Computed values

Bi₂Sb₂TeSe₅ (#6) by PET-OMAD-S+D3(BJ) (machine-learned potential) -> volume 26.5 Å³ per atom
Al₃As₂Sb (#119) by PBEsol -> volume 24.8 Å³ per atom
Co3IrC (Pm-3m) by PBE -> volume 10.8 Å³ per atom
RbAgF₃ (#140) by PET-MAD-S 1.6 (machine-learned potential) (remark: doubtful) -> volume 16.6 Å³ per atom; vs measured: volume = 16.94 Å³/atom (diffraction)
Ti₃VO₈ (#12) by PET-OMat-S (machine-learned potential) -> volume 10.6 Å³ per atom
Al₂CS (#160) by LDA -> volume 15.3 Å³ per atom
In2GaAlSb4 (Pmm2) by PET-OMat-S (machine-learned potential) -> volume 33.2 Å³ per atom
WMoIrCo₂Cu₃ (#6) by PBEsol -> volume 12.5 Å³ per atom